Simulation summary

Within r2SCANh, TaTi₇MgLu₁₅O₄₀ (P1) is found to have a cell volume per atom of 14 Å³ per atom.
Within r2SCAN+rVV10, NbLi₂KS₄ (I-42m) is found to have a cell volume per atom of 23 Å³ per atom.
Within DFT (r2SCAN), TaScGe (P4/nmm) is found to have a cell volume per atom of 19 Å³ per atom.
Within r2SCAN+U+rVV10, Mo₉O₂₃F₈ (P1) is found to have a cell volume per atom of 14 Å³ per atom.
Ac₅BaSb₂TeS₃ (P4/mmm) (non-spin-polarized) was studied in r2SCAN+rVV10, where its cell volume per atom equals 34 Å³ per atom.
Within r2SCAN+rVV10, Sr₃As₈Te₃ (Pmn2₁) is found to have a cell volume per atom of 29 Å³ per atom.
Within HSE06+D3, SbSiTe₃ (R-3) is found to have a cell volume per atom of 30 Å³ per atom.
Bi₅La₃O₁₂ (I2₁3) was studied in r2SCAN+U, where its cell volume per atom equals 18 Å³ per atom.
Within r2SCAN+rVV10, Al₂BaSe₄ (Cccm) is found to have a cell volume per atom of 29 Å³ per atom.
Within r2SCAN+rVV10, Sn₃Li₂O₇ (Pnma) is found to have a cell volume per atom of 12 Å³ per atom.
Na2SbOF5 (Pmn21) was studied in r2SCAN+rVV10, where its cell volume per atom equals 14 Å³ per atom.
Within r2SCAN+rVV10, GaCaN (P4/nmm) is found to have a cell volume per atom of 16 Å³ per atom. As measured, it has a volume of 16.05 Å³/atom (diffraction).